Computed values

## Rb4Pd2As3P [Pm]
rev-vdW-DF2 results
average volume per atom: 30 Å³/atom

## trigonal B3 P2 Sb1 [P3m1], +1.5% isotropic strain within the (0001) plane
PET-OMat-S (machine-learned potential) results
average volume per atom: 14 Å³/atom

## KLiPdF6 [P312]
PBEsol results
remark: doubtful
hole conductivity effective mass (directional harmonic mean): 6.631 m_e

## wurtzite GaP [P6₃mc], (101̄0)-plane biaxial strain: +3.6%, cell clamped out of plane
TASK results
calculated electronic band gap: 2.0 eV
experiment: GaP (P63mc): band gap 2.19 eV (nanostructure, film, 10 K, photoluminescence excitation)

## PbHfO3 [R3m], -0.75% biaxial strain in the (0001) plane
LDA results
average volume per atom: 14 Å³/atom
experiment: unstrained PbHfO3 (Pbam): volume 14.10 Å³/atom (100 K, diffraction)

## trigonal F6 Hg1 Na1 Rb1 [P312], using the CsNaHgF₆ cell parameters
WC results
average DOS within approximately ±0.2 eV of the Fermi level: 1.232 states/eV per atom

## tetragonal Al1 Ga2 Ti1 [I4/mmm]
HSE06 results
elastic-constant Debye temperature TD: 516.3 K

## tetragonal Cd1 Co2 Pt8 Zn1 [I4/mmm], at 15 GPa
r2SCAN results
average volume per atom: 14 Å³/atom